Calculated properties

When Li8Pb3 (R-3m) is measured, the volume is 19.03 Å³/atom (diffraction). When Li₈Pb₃ (C2/m) is calculated with r²SCAN, the atomic volume is 18.9 Å3/atom.
When Ba₂LaFeO₆ (Fm-3m) is calculated with MACE-MPA-0 (machine-learned potential) (remark: not the ground state), the atomic volume is 15.3 Å3/atom.
When Ge₂ZrF₈ (C2/m) is calculated with r²SCAN+rVV10, the atomic volume is 15.1 Å3/atom.
We ran MS0 on CaHfN2 (R-3m) and found that its atomic volume is 13.0 Å3/atom.